DFT results

RPBE predicts that the (100) surface plane of MnP (manganese phosphide) [Pnma] (7.7 Å film) has a calculated band gap of 0.00 eV. As measured, bulk MnP (Pnma) has a band gap of 0 eV (a metal, no gap).
PBE gives a (11-20) film of CdS (cadmium sulfide) (about 8 Å thick) a calculated band gap of 1.84 eV.
HSE06@PBE gives the (100) surface plane of ordered AlP0.6As0.4 [Imm2] (4.0 Å film) a calculated band gap of 2.91 eV.
r2SCAN gives the (110) surface of Ta3Mo3N4 [P4mm] (4.3 Å film) a calculated band gap of 0.00 eV.
r2SCAN predicts that the (010) surface plane of nisbite (NiSb2) (15.7 Å film) has a calculated band gap of 0.00 eV.
HSE06@PBE predicts that the (11-20) surface of ZnSiN2 [P3m1] (9.1 Å film) has a calculated band gap of 2.52 eV.
r2SCANh+D4 predicts that InGa3TeS3 [P3m1] has a calculated band gap of 1.14 eV.
PBEsol gives a (001) film of KI (potassium iodide) (about 10 Å thick, with Na for the outermost K) a calculated band gap of 3.47 eV.
HSE06@PBE predicts that the (11-20) surface of InAlSb2 [R3m] (11.1 Å film) has a calculated band gap of 1.03 eV.
PBE predicts that the (100) surface plane of intermetallic MgIn3 [I4/mmm] (9.2 Å film) has a calculated band gap of 0.00 eV.
PBE predicts that the (010) surface plane of ordered Zr0.5Ti0.5O2 [Pc] (14.9 Å film) has a calculated band gap of 2.92 eV. As measured, bulk Zr0.5Ti0.5O2 (alloy, Pbcn) has a band gap of 3.65 eV (diffuse reflectance at room temperature).
PBEsol gives As1 Ni1 P1 [Pca2_1] a calculated band gap of 0.00 eV.
revTPSS gives ordered Mg0.5Cd0.5Te0.5Se0.5 [I2_12_12_1] a calculated band gap of 1.54 eV.
r2SCAN+rVV10 gives a sheet of ordered GeS0.5Se0.5 [P2_1/m] (1 layer) a calculated band gap of 1.48 eV. When bulk GeS0.5Se0.5 (alloy, Pnma) is measured, the band gap is 1.38 eV (polarised absorption and photoreflectance).
LDA gives a sheet of ordered W0.5Mo0.5S2 [Cm] (2 layers) a calculated band gap of 1.14 eV. When W0.5Mo0.5S2 (alloy, P63/mmc) is measured, the band gap is 2.2 eV (1 layer, 300 K, scanning tunnelling spectroscopy).
PBE predicts that orthorhombic CrB has a calculated band gap of 0.00 eV. Measurements on CrB (Cmcm) find a band gap of 0 eV (orthorhombic, Bf type, metallic, no gap).
HSE06@PBE predicts that Bi3 Sb1 Te6 [Cm] has a calculated band gap of 0.43 eV.
GW (G₀W₀@PBEsol) gives ordered Ga0.5Al0.5Sb0.5As0.5 [I2_12_12_1] a calculated band gap of 1.23 eV.
HSE06@PBE predicts that the (0001) surface plane of α-quartz GeO2 (9.5 Å film) has a calculated band gap of 5.41 eV. Experiment gives bulk GeO2 (hexagonal, quartz type, P3121) a band gap of 6.6 eV.
HSE06@PBE predicts that Ca6N2BiSb [Fm-3m] has a calculated band gap of 1.33 eV.
r2SCAN predicts that K2ReI6 [Fm-3m] has a calculated band gap of 1.32 eV.
HSE06 gives CdBe4S3Se2 [R3m] a calculated band gap of 3.12 eV.
HSE06@PBE predicts that the (010) surface of M'-YTaO4 [P2/c] (10.8 Å film) has a calculated band gap of 6.05 eV. Measurements on YTaO4 (P2/c) find an optical gap of 5.1 eV (at an unstated temperature, from absorption and luminescence, on a powder).
HSE06@PBE predicts that the (001) surface plane of Ge1 O4 Zr1 [I4_1/a] (5.3 Å film) has a calculated band gap of 5.58 eV.
PBEsol gives the (100) surface plane of ordered ReSi0.5Ge0.5 [P2_1] (9.6 Å film) a calculated band gap of 0.00 eV.
PBEsol predicts that geikielite (MgTiO3) has a calculated band gap of 3.64 eV. As measured, MgTiO3 (R-3) has a band gap of 3.7 eV (298 K).
HSE06 predicts that the (110) surface plane of ordered Sb2Se1.5Te1.5 [P-1] (7.0 Å film) has a calculated band gap of 1.21 eV. Experimentally, bulk Sb2Se1.5Te1.5 (alloy) has an optical gap of 0.09 eV (optical properties).
HSE06@PBE predicts that a sheet of Ge2 I1 N1 [Pmn2_1] (2 layers) has a calculated band gap of 1.31 eV.
PBE0 predicts that Al6 In2 N12 Sc1 Y3 [P31m] has a calculated band gap of 3.68 eV.
PBE0@PBE gives the (11-20) surface of Mg3ZnO4 [P3m1] (4.8 Å film) a calculated band gap of 4.82 eV.
PBE0@PBE predicts that Sb4SeTe5 [C2/m] (remark: doubtful: the step to a band edge, which was taken from another method's bands, may not hold here) has a calculated band gap of 0.21 eV.
r2SCAN predicts that a sheet of ordered Sn0.5Ge0.5Te2 has a calculated band gap of 0.00 eV.